Simulation summary

According to LDA, WSeTe in P-6m2 ((0001) in-plane biaxial strain of +3%) has a computed band gap of 0.29 eV. At the PET-OMat-S (machine-learned potential) level, FeCo2NiB2 in Cm shows a VRH shear modulus G of 109.5 GPa, a VRH-averaged elastic modulus E of 287.2 GPa, a Hill-averaged Poisson ratio of 0.312, a polycrystalline longitudinal elastic wave velocity vl of 7.064 km/s, a transverse sound velocity vt of the polycrystalline aggregate of 3.695 km/s and a Debye temperature from elastic constants of 596.8 K. At the r2SCAN+D4 level, NaI in Fm-3m shows a computed band gap of 4.54 eV. Measurements on NaI (Fm-3m) find a band gap of 5.8 eV. At the GGA-PBEsol level, CdMg3SeTe3 in P4/mmm (remark: doubtful) shows a D(E) averaged from about 0.2 eV below to about 0.2 eV above EF of 0.085 states/eV per atom. At the GGA-PBE level, Hg2SeTe in Amm2 (on the lattice of Cd2SeTe) shows a mean nearest-neighbour (NN) spacing of 2.814 angstrom and a ⟨d⟩ from the Hg site to its 5 NNs of 2.917 angstrom. At the r2SCAN+rVV10 level, t-zirconia shows a computed band gap of 4.56 eV. In the lab, it shows a band gap of 5.8 eV (tetragonal). At the LDA level, Bi2FeAlO6 in R3 ((0001) in-plane biaxial strain of +0.75%) shows a total magnetic moment per atom of 0.50 μB per atom. According to SevenNet-l3i5 (machine-learned potential), TaNb2SbO10 in P4mm has a mean atomic volume of 19.3 Å³ per atom. At the PET-MAD-S 1.6+D3(BJ) (machine-learned potential) level, Hg4Zn4S3Te5 in P3m1 (+3.6% uniaxial strain along [1-100]) shows a mean atomic volume of 28.2 Å³ per atom. According to PBE+D3(BJ), ordered GaSe0.875S0.125 in P3m1 ((0001) in-plane biaxial strain of -0.5%) has a computed lowest direct bandgap of 0.922 eV. At the HSE06 level, nickel phosphorus triselenide (NiPSe3) in R3 ((0001) in-plane biaxial strain of +1.5%) shows a computed band gap of 2.48 eV. Experiment gives unstrained NiPSe3 (C2/m) an optical gap of 1.2 eV. According to GGA-PBE, CuAu-I ordered In0.5Ga0.5As in P-4m2 has a mean atomic volume of 26.6 Å³ per atom. At the GGA-PBE level, LaRh2InBi in I4mm shows a D(E) averaged from about 0.2 eV below to about 0.2 eV above EF of 0.711 states/eV per atom. At the GGA-PBEsol level, CoZnTe2 in R3m shows a total magnetic moment per atom of 0.38 μB per atom. At the PET-OMat-S (machine-learned potential) level, VW2GeSi5 in I4mm shows a mean atomic volume of 13.7 Å³ per atom. According to PBEsol+SOC, rock-salt potassium chloride has a Hill-averaged Poisson ratio of 0.272, a polycrystalline longitudinal elastic wave velocity vl of 3.968 km/s, a transverse sound velocity vt of the polycrystalline aggregate of 2.220 km/s and a Debye temperature from elastic constants of 235.5 K. Measurements on it find a Poisson's ratio of 0.27 (sylvite, isotropic polycrystal average), a longitudinal speed of sound of 3.947 km/s (rock salt, single crystal, 298 K, Hill average of single-crystal elastic constants, ultrasonic pulse), a transverse speed of sound of 2.18 km/s (sylvite, isotropic polycrystalline average) and a Debye temperature of 240 K (from measurements near half the Debye temperature). According to GGA-PBEsol, Cr3Pb in Pm-3n (remark: doubtful) has a lowest zone-centre optic mode frequency (negative when imaginary) of 55.49 1/cm. According to GLLB-SC, SiO2 in P6222 (+1% uniaxial strain along [1-100]) has a computed band gap of 9.79 eV. Experiment gives unstrained SiO2 (α-quartz, P3121) a band gap of 8.9 eV. At the GGA-PBEsol level, Ba3BPO3 in P63/mmc (+1% biaxial strain in the (0001) plane) shows an a-axis lattice constant of 5.524 angstrom, a c lattice constant of 13.24 angstrom, a crystallographic density Dx of 4.763 g/cm³, a mean nearest-neighbour (NN) spacing of 2.131 angstrom, a minimum first-shell distance around Ba of 2.695 angstrom and a distance from barium to the furthest atom in its first coordination sphere of 2.769 angstrom. When unstrained Ba3BPO3 (P63/mmc) is measured, a = 5.502, c = 13.506 Å (diffraction). At the r²SCAN level, YGaAl2N4 in Pm (lattice parameters set to InGaAl2N4 values) shows a mean nearest-neighbour (NN) spacing of 1.904 angstrom and a ⟨d⟩ from the Y site to its 4 NNs of 2.163 angstrom. At the WC level, Fe3GaB in Pm-3m (FM) shows a total magnetic moment per atom of 0.81 μB per atom. According to LAK, MnFeAs in P4/nmm (+3% [110] uniaxial strain) has a total magnetic moment per atom of 0.00 μB per atom. At the GGA-PBEsol level, Y2MnFePb2 in P-4m2 shows a total magnetic moment per atom of 1.01 μB per atom. According to PBE+U, Li3Mn3O4F4 in C2/m has a mean atomic volume of 11.0 Å³ per atom.